optB88-vdW gives olivine-type Cd2GeO4 (space group Pnma) an energy of formation of -1.53 eV per atom.
vdW-DF2 predicts that Cs2W3O12Te (space group P6_3) has a volume of 17.4 Å³ per atom. Measurements on it find a volume of 16.03 Å³/atom (296 K, diffraction).
HSE06, corrected for spin-orbit coupling gives scheelite hafnium germanate a computed least direct gap of 6.39 eV.
RPBE gives YCo3B2 (space group P6/mmm) a lattice constant a of 5.041 Å and a lattice constant c of 3.032 Å. As measured, it has a = 5.031, c = 3.036 Å (polycrystal, powder XRD).
G0W0@r2SCAN, plus r2SCAN's shift by spin-orbit coupling predicts that VAg2I3O11 (space group Pbca) (r2SCAN+rVV10 optimized structure) has a computed band gap of 2.39 eV.
RPBE gives tetragonal BaC2 (space group I4/mmm) an energy of formation of 0.02 eV per atom. Experimentally, it has a formation enthalpy of -74.9 kJ/mol (298.15 K).
GGA-PBE predicts that spinel Sc2CdS4 has an energy of formation of -1.58 eV per atom.
r2SCAN-L predicts that Cr7C3 (space group Pnma) has a lattice constant a of 4.511 Å, a lattice constant b of 6.859 Å and a lattice constant c of 12.090 Å. As measured, it has a = 4.526, b = 7.01, c = 12.142 Å (diffraction, on the paper's own axes).